DFT results

DFT-PBE gives the MoW$_{2}$Si$_{6}$ (001) surface (C222) (6.6 Å thick film) a WF of 4.29 eV.

PBE+D3(BJ) predicts that a 2D slab of orthorhombic tungsten ditelluride (layer count 2) has a WF of 4.36 eV. Experimentally, WTe2 (Pmn21) has a work function of 4.9 eV ((001) face, laser ARPES).

vdW-DF2 gives the Ni$_{2}$Co$_{3}$Ru (11$\bar{2}$0) surface (P3m1) (7.6 Å thick film) a WF of 4.28 eV.

DFT-PBE gives the (010) surface of WGeSi (Cmmm) (8.1 Å film) a WF of 4.37 eV.

DFT-PBE gives the (001) surface of VO2(B) (C2/m) (18.5 Å film) a WF of 4.72 eV. In experiments on VO2 (P21/c), the work function is 4.81 eV.

SCAN gives a (10$\bar{1}$0)-oriented film of NiTe (nickel(II) telluride) (≈10 Å thick, Te → S substitution at the outermost Te sites) a WF of 5.41 eV.

DFT-PBE gives the hexagonal GST124 (10$\bar{1}$1) surface (7.5 Å thick film) a WF of 4.90 eV.

vdW-DF-cx gives the $\mathrm{Sb_{S}}$ defect in a sheet of In$_{2}$SeS (x_Sb = 25%) a WF of 5.63 eV.

vdW-DF-cx gives the WNbSi$_{4}$ (100) surface (Cmmm) (6.9 Å thick film) a WF of 4.12 eV.

DFT-PBE predicts that the B20 osmium monosilicide (001) surface (12.0 Å thick film) has a WF of 4.86 eV.

DFT-PBE gives the Au$_{3}$Sc (0001) surface (P6$_{3}$/mmc) (9.6 Å thick film) a WF of 4.37 eV.

DFT-PBEsol gives the (110) surface of Fe2PtNi (Pmmm) (4.2 Å film) a WF of 5.00 eV.

MS2 predicts that a (110)-oriented film of Cu (copper) (film thickness ~8 Å) has a WF of 4.52 eV.

DFT (LDA) predicts that the Mg$_{3}$Pd (111) surface (Pm$\bar{3}$m) (4.8 Å thick film) has a WF of 3.48 eV.

DFT-PBE predicts that the NiPtSi$_{2}$ (010) surface (Pmn2$_{1}$) (16.2 Å thick film) has a WF of 4.88 eV.

DFT (LDA) gives the Fe$_{3}$Ge (111) surface (Pm$\bar{3}$m) (8.3 Å thick film) a WF of 4.57 eV.

DFT-PBEsol gives the (110) surface of TiGeSi (F222) (4.3 Å film) a WF of 3.90 eV.

DFT-PBE predicts that the Ru$_{2}$NbTi (110) surface (P4/mmm) (4.3 Å thick film) has a WF of 4.29 eV.

DFT-PBE predicts that the Pt$_{3}$Ge (010) surface (C2/m) (7.8 Å thick film) has a WF of 4.99 eV.

DFT (LDA) predicts that the $\mathrm{Pb_{In}}$ defect (next to 1 In and 3 Se) in a sheet of GaIn$_{3}$Se$_{3}$S (x_Pb = 8.33%) (remark: doubtful) has a WF of 4.94 eV.

WC gives a 2D slab of CoZnBr$_{4}$ a WF of 5.91 eV.

DFT-PBE gives the L10 PtNi (101) surface (P4/mmm) (13.0 Å thick film) a WF of 5.30 eV.

r2SCAN+SOC gives a (110)-oriented film of Mo$_{2}$W (≈9 Å thick, Mo → Re substitution at the outermost Mo sites) a WF of 4.95 eV.

DFT-PBE predicts that the (10$\bar{1}$0) facet of NbC (niobium carbide) (P6$_{3}$/mmc) (21.6 Å thick film) has a WF of 3.53 eV. Experimentally, NbC (Fm-3m) has a work function of 3.8 eV.

DFT-PBE gives the B2 CuPd (110) surface (10.7 Å thick film) a WF of 5.04 eV.

optB88-vdW predicts that the Pb$_{2}$SSe (11$\bar{2}$0) surface (R$\bar{3}$m) (6.5 Å thick film) has a WF of 4.43 eV.

DFT-r2SCAN gives the SnNiTi$_{2}$ (100) surface (Ama2) (4.6 Å thick film) a WF of 4.31 eV.

DFT-PBE gives the Sn$_{4}$Pt (001) surface (Ccce) (12.8 Å thick film) a WF of 4.29 eV. As measured, Sn4Pt (orthorhombic Sn4Pt, Ccce) has a work function of 4.7 eV (film, (010) face, photoemission secondary electron cut-off).

DFT-r2SCAN gives the V$_{2}$ZrN$_{3}$ (10$\bar{1}$0) surface (P$\bar{3}$m1) (5.2 Å thick film) a WF of 4.57 eV.

DFT-PBE predicts that the α-titanium(III) oxide (0001) surface (9.3 Å thick film) has a WF of 3.19 eV. Experiment gives Ti2O3 (R-3c) a work function of 3.9 eV (single crystal, (10-12) face, UHV cleaved).

RPBE gives a (100)-oriented film of Ni$_{3}$CoSi$_{4}$ (~8 Å thick, indexed on the ordered crystal's axes) a WF of 4.80 eV.

DFT (LDA) predicts that the Ni$_{5}$Pd$_{2}$ (100) surface (C2/m) (8.0 Å thick film) has a WF of 4.75 eV.